formula & symmetry & case & functional & remark & result & experiment \\
\hline
cubic barium iron oxide (BaFeO$_{3}$) & #221 & - & HSEsol & - & largest spin moment on one atom 3.470 μB & - \\
monoclinic copper gallium tungsten oxide (CuGaW$_{2}$O$_{8}$) & #3 & P on the O site (site 4 of 4), substitution level 1/16 & r²SCAN & doubtful & calculated widest gap near the Fermi level 0.506 eV & - \\
InGaAlN3 & P3m1 & Ge substituting for Ga (site 2 of 2), 25% Ge & PBEsol & - & lattice constant a 3.276 Å; lattice constant c 16.11 Å; mean distance from the doped site to its 4 nearest neighbours 1.959 Å; change in volume per atom 0.828 % & - \\
monoclinic WMoSTe$_{3}$ & #12 & 2D sheet, layer count 2 & HSE06 & - & calculated smallest direct gap 1.427 eV & - \\
Fe & Fm-3m & (001) surface, 3.6 Å film & WC & - & magnetic moment 2.63 μB per atom & - \\
monoclinic cadmium zinc mercury telluride (Cd$_{4}$ZnHgTe$_{6}$) & #6 & - & Stillinger-Weber (force field) & - & shear modulus (Hill average) 19.20 GPa; Young's modulus (Hill average) 50.35 GPa; highest zone-centre vibration of the computed cell 253.3 cm⁻¹; energy of mixing from Cd2HgTe3 and Cd2ZnTe3 in the Pm structure 1.442 meV/atom; Poisson's ratio (Hill average) 0.311; longitudinal speed of sound in a polycrystal 3.354 km/s & - \\
tetragonal CsAuBr3 & - & (100) surface, 4.0 Å film & PBE & - & calculated smallest direct gap 0.433 eV & bulk CsAuBr3 (I4/mmm): band gap = 1.6 eV \\
orthorhombic scandium tantalum niobium oxide (Sc$_{2}$TaNbO$_{8}$) & #71 & (001) slab, d$_{slab}$ = 10.3 Å & MACE-MPA-0+D3(BJ) (machine-learned potential) & - & surface energy 0.84 J/m² & - \\
rock-salt LiCl & Fm-3m & - & LDA & - & hole mass (harmonic mean over directions) 1.191 m_e; shear modulus (Hill average) 27.35 GPa; Young's modulus (Hill average) 67.12 GPa; elastic constant C11 76.79 GPa; elastic constant C12 23.09 GPa; elastic constant C44 27.68 GPa & shear modulus = 19.23 GPa (rock salt, 295 K, Hill average of measured single-crystal constants, ultrasonic pulse), Young's modulus = 47.97 GPa (NaCl structure, polycrystal, 298 K, Voigt-Reuss-Hill average of single-crystal constants, from single-crystal elastic constants), C11 = 49.27 GPa (single crystal, 300 K), C12 = 23.1 GPa (single crystal, 300 K), C44 = 24.95 GPa (B1, single crystal, 298 K, adiabatic) \\
Cs2AgAuO2 & Fmmm & - & r2SCAN+rVV10 & - & volume 26.1 Å³ per atom & - \\
orthorhombic tungsten molybdenum nitride (WMoN) & #74 & (110) slab, d$_{slab}$ = 7.5 Å & PBE & - & surface energy 2.62 J/m² & - \\
alpha-Si3N4 & P31c & Sb substituting for Si (site 2 of 2), 1 in 12 & r²SCAN & doubtful: it includes the strain energy of another functional's geometry & substitution energy 7.01 eV & - \\